Computed values

When the (11-20) surface of CoFe (space group P-6m2) (7.3 Å film) is calculated with DFT (PBEsol), the mean density of states in a window of roughly ±0.2 eV centred on E_F is 1.017 states/eV per atom, the spin polarisation of the electronic states near the Fermi level is -71.78 % and the largest atomic spin magnetic moment is 2.918 Bohr magnetons.
We ran MACE-MPA-0 (machine-learned potential) on the Ga_{Cd} defect in CdSnF6 (space group R-3) (sublattice concentration 1/4) (remark: doubtful: it relaxed to a cell whose proportions differ from the given one's by over 8%) and found that its ΔE_sub is -1.05 eV.
We ran r2SCAN meta-GGA on a sheet of orthorhombic GeS (space group Pnma) (2 layers) and found that its IP is 5.14 eV. Experimentally, GeS (orthorhombic layered, Pnma) has an ionisation energy of 5.74 eV (XPS).
We ran SevenNet-l3i5 (machine-learned potential) on Li5Bi (space group R32) and found that its elastic modulus C44 is 7.64 GPa.
We ran r2SCAN meta-GGA on the (001) surface plane of MoSi (space group P213) (9.7 Å slab) (remark: doubtful: it includes the strain energy of another functional's geometry) and found that its surface energy is 2.26 J m⁻².
We ran HSE06@PBE on ordered GaP0.875Sb0.125 (space group Cm) and found that its calculated VBM–CBM gap is 0.95 eV.
When the (010) surface of GdYGe2 (space group Amm2) (4.3 Å film) is calculated with DFT (PBEsol) (remark: doubtful), the mean density of states in a window of roughly ±0.2 eV centred on E_F is 0.836 states/eV per atom and the spin polarisation of the electronic states near the Fermi level is -16.99 %.
We ran r2SCAN meta-GGA on the Ti_{V} defect (6-fold site) in V3B2 (space group P4/mbm) (sublattice concentration 1/18) and found that its lattice parameter a is 5.725 Å, its c-axis length is 3.019 Å, its average distance from the dopant site to its 6 nearest neighbors is 2.303 Å and its lattice volume change on a per-atom basis is 0.986 %.
When the (010) surface of InScN2 (space group Pna21) (3.5 Å film) is calculated with DFT (PBEsol), the calculated lowest direct bandgap is 1.773 eV.
When the (11-20) surface plane of ordered In0.5Al0.5N (space group P3m1) (9.9 Å slab) is calculated with HSE06@PBE, the calculated lowest direct bandgap is 2.082 eV. Experimentally, In0.5Al0.5N (alloy, wurtzite, P63mc) has an optical gap of 2.56 eV (film, sputtered on sapphire, degenerate n-type 10^20-10^21 cm-3, Burstein-Moss shifted).
We ran DFT (PBE) on the N_{C} defect (site 1 of 2) in 4H-silicon carbide (space group P63mc) (sublattice concentration 1/16) and found that its lattice parameter a is 3.091 Å, its c-axis length is 10.09 Å, its average distance from the dopant site to its 4 nearest neighbors is 1.929 Å and its lattice volume change on a per-atom basis is -0.500 %.
We ran PET-OMat-S (machine-learned potential) on a neutral N vacancy (next to 6 Nb) in TaNbN2 (space group P-3m1) (32-atom cell, from the pure elements) and found that its defect formation enthalpy ΔH_f is 1.95 eV.
When a sheet of Pb5SnO6 (space group Pm) (1 layer) is calculated with rVV10, the calculated lowest direct bandgap is 2.228 eV.
We ran WC on LuRh3B2 (space group P6/mmm) and found that its mean density of states in a window of roughly ±0.4 eV centred on E_F is 0.369 states/eV per atom.
We ran DFT (PBEsol) on the (001) surface plane of rock-salt cesium bromide (10.8 Å slab) and found that its average nearest-neighbor distance is 3.570 Å, its extent of the slab's atomic coordinates along the surface normal is 7.154 Å and its minimum interatomic distance is 3.564 Å.
We ran vdW-DF-cx on ScIn2N3 (space group Cc) (remark: doubtful: it includes the strain energy of another functional's geometry) and found that its enthalpy of formation is -0.78 eV atom⁻¹.